Computed values

With hybrid DFT (HSE06), we obtain for BiLuO3 (R3c) a computed band gap of 4.25 eV.
Calculations on YCo2B2 (I4/mmm) with PBEsol+DMFT yield a computed band gap of 0.00 eV.
Calculations on chalcostibite copper antimony disulfide (uniaxial strain ε = -0.8% along [010]) with RS-DDH yield a computed band gap of 1.56 eV. Measurements on unstrained CuSbS2 (Pnma) find a band gap of 1.5 eV (approximate).
With DFT (LDA), we obtain for Ba2SrCa (Imm2) a computed band gap of 0.00 eV.
Calculations on niobium pentoxide (C2/m) (uniaxial strain ε = +0.8% along [100]) with AM05 yield a computed band gap of 2.58 eV. As measured, unstrained Nb2O5 (amorphous) has a band gap of 3.4 eV.
Calculations on Cd5ZnSe3Te3 (P3m1) with WC (remark: doubtful: the gap is so narrow that the bands may be crossed or inverted) yield a computed band gap of 0.12 eV.
With hybrid DFT (HSE06), we obtain for rock-salt CsBr (Fm-3m) a computed band gap of 5.37 eV. Measurements on CsBr (Pm-3m) find a band gap of 7.3 eV.
Calculations on discandium carbide (P-3m1) with DFT (LDA) yield a computed band gap of 0.00 eV.
With hybrid DFT (HSE06), we obtain for GaAlNAs (P3m1) (at 9 GPa) a computed band gap of 0.00 eV.
Calculations on CaHgCl2 (R-3m) (+2.25% shear strain between [0001] and [11-20]) with LC-ωPBE yield a computed band gap of 7.63 eV.
With mBJ, we obtain for Au2HgSiSSe3 (Cm) a computed band gap of 1.19 eV.
Calculations on AlInGa2As3Sb (Amm2) (biaxial ε_∥ = +4.5%, (001) plane) with HISS+SOC yield a computed band gap of 0.41 eV.
With DFT (PBEsol), we obtain for SiSn (P-6m2) (+1.6% biaxial (0001) strain at constant perpendicular cell length) a computed band gap of 0.00 eV.
With DFT (LDA), we obtain for Sc2GeSe (R-3m) (+3.38% shear strain between [0001] and [1-100]) a computed band gap of 0.00 eV.
Calculations on CaLaIrIn (Amm2) with MS1 yield a computed band gap of 0.00 eV.
Calculations on GeAsSe (Pnna) (+3% biaxial (001) strain at constant perpendicular cell length) with DFT (LDA) yield a computed band gap of 1.19 eV.